| Compound | Space group | System | Theory | Remark | Result | lab value |
|---|---|---|---|---|---|---|
| BiNbSe4 | P-4m2 | - | GGA-PBEsol | - | ΔHf -0.32 eV/atom | - |
| tungsten trioxide | Cmcm | +2.4% biaxial strain in the (010) plane, other dimensions held | HSE06@PBE | - | computed bandgap energy 2.85 eV | unstrained WO3 (P21/c): band gap = 2.7 eV (indirect) |
| TaNbS2Se2 | - | freestanding sheet, -1% uniaxial strain along a shortest lattice vector | GGA-PBEsol | - | unit-cell parameter a 3.345 Å; unit-cell edge length b 5.854 Å; average nearest-neighbor distance ⟨dNN⟩ 2.495 Å; out-of-plane distance between the outermost atoms 3.412 Å; shortest Ta–X distance (X in the first shell) 2.451 Å; distance from Ta to its farthest first-shell neighbor 2.581 Å | - |
| Al5InN6 | P31m | -1.5% biaxial strain in the (0001) plane | PET-OMAD-S (machine-learned potential) | - | cell volume per atom 11.0 Å3/atom | - |
| GeSiO4 | C2 | +1.2% uniaxial strain along [100] | GGA-PBE | - | unit-cell parameter a 9.118 Å; unit-cell edge length b 5.098 Å; length of lattice vector c 8.479 Å; density 2.776 g/cm3; average nearest-neighbor distance ⟨dNN⟩ 1.683 Å; shortest O–X distance (X in the first shell) 1.624 Å | - |
| niobium dioxide | R-3m | - | PBE+D3(BJ) | without LO-TO splitting | top zone-centre optical mode 543 cm^-1 | - |
| ordered Zr0.5Ti0.5S2 | P-3m1 | - | MACE-MPA-0 (machine-learned potential) | doubtful: it includes the strain energy of another functional's geometry | ΔHf -1.34 eV/atom | - |
| Nb2WCrN4 | Amm2 | -2% biaxial strain in the (001) plane | GGA-PBE | - | net magnetic moment μ 0.18 μB per atom | - |
| Pt3Cd4 | C2/m | - | PET-OMat-S (machine-learned potential) | without LO-TO splitting | top zone-centre optical mode 173 cm^-1 | - |
| Ti3Pt3GeSi2 | P-6 | +2.25% shear strain between [1-100] and [0001] | GGA-PBE | - | computed bandgap energy 0.00 eV | - |
| BAlN2 | Cm | - | GGA-PBEsol | - | ⟨d⟩ from the B site to its 4 NNs 1.651 Å | - |
| MgZnO2 | R-3m | -1% uniaxial strain along [0001] | HSEsol | - | computed bandgap energy 4.07 eV | MgZnO2 (alloy, P63mc): band gap = 4.5 eV (film) |
| Au2ZnSnSe4 | I-42m | - | GGA-PBEsol | - | ΔHf -0.19 eV/atom | - |
| Cu2NiSn | F-43m | - | GGA-PBEsol | - | DOS within ~0.2 eV of EF 0.374 states/eV per atom; average electron speed at the Fermi level 8.614 10⁵ m/s | - |
| Ge2Si | Imm2 | - | PET-MAD-S 1.6 (machine-learned potential) | - | cell volume per atom 21.9 Å3/atom | - |
| Mg5ZnSe6 | R3 | - | GGA-PBE | - | directional harmonic mean hole mass ⟨1/mh*⟩⁻¹ 0.498 m_e | - |